First-principles data

When platinum (Fm-3m, no. 225) is calculated with DFT-PBEsol, the density of states within about 0.2 eV of the Fermi level is 1.804 states/eV per atom, the mean Fermi velocity is 4.358 10⁵ m/s, the Drude plasma energy (mean over directions) is 8.810 eV and the resistivity times mean free path, ρλ (mean over directions) is 3.455 10⁻¹⁶ Ω m². Measurements on it find a plasma energy of 5.15 eV (fcc, optical).
We ran WC on Cd3S2Se (P-3m1, no. 164) (remark: doubtful: it includes the strain energy of another functional's geometry) and found that its energy of formation is -0.50 eV per atom.
When BiSnIn4Au6 (C2/m, no. 12) (-1.2% (010) biaxial strain) is calculated with DFT-PBE (remark: doubtful), the energy relative to the unstrained cell is 1.724 meV/atom.
When PbSnNi3S2 (R-3m, no. 166) is calculated with DFT-PBEsol, the density of states within about 0.2 eV of the Fermi level is 0.527 states/eV per atom.
We ran DFT-r2SCAN on NaCl-type yttrium monosulphide (at 4.5 GPa) and found that its density of states within about 0.2 eV of the Fermi level is 0.400 states/eV per atom and its mean Fermi velocity is 9.716 10⁵ m/s.
When BiCoO2S (Pmm2) is calculated with DFT-HSE06, the largest spin moment on one atom is 2.719 μB.
When AlGaAsSb (R3m, no. 160) is calculated with HSE06@PBE, the computed band gap is 1.03 eV.
When MoW2 (Fmmm, no. 69) is calculated with DFT-PBEsol (remark: without LO-TO splitting), the top optical phonon is 232 cm⁻¹.
We ran DFT-PBEsol on KLiTa2O6 (R3) and found that its computed smallest direct gap is 2.825 eV.
When PbSrPBr (Pmm2, no. 25) is calculated with DFT-r2SCAN, the lowest optical phonon at the zone centre (negative if imaginary) is -26.53 cm⁻¹.
We ran DFT-r2SCAN on cubic Heusler GaMn3 and found that its net moment is 0.00 μB per atom. In the lab, GaMn3 (cubic D0_3, Fm-3m) shows a saturation moment per atom of 0.133 μB (film, 300 K, on V-buffered MgO, possible atomic disorder).
When Ti3Al3C4 (P3m1, no. 156) is calculated with DFT (LDA), the density of states within about 0.2 eV of the Fermi level is 0.531 states/eV per atom.
When In3Li (Pm-3m, no. 221) is calculated with DFT-r2SCAN, the shear modulus (Hill average) is 12.61 GPa, the Young's modulus (Hill average) is 34.23 GPa, the elastic constant C11 is 63.23 GPa, the elastic constant C12 is 28.44 GPa, the elastic constant C44 is 10.14 GPa and the Poisson's ratio (Hill average) is 0.357.
When In7P6As (Cm) is calculated with DFT-PBEsol, the volume is 25.8 Å³ per atom.
When Ba2ZrSnO6 (Fm-3m) (+2% biaxial strain in the (001) plane, other dimensions held) is calculated with HSE06@PBE, the computed band gap is 5.02 eV. As measured, unstrained BaZr0.5Sn0.5O3 (alloy, Pm-3m) has a band gap of 4.2 eV (UV-vis diffuse reflectance at room temperature).
We ran DFT-PBEsol on a sheet of MoSeTe (remark: doubtful) and found that its ionization potential is 4.89 eV.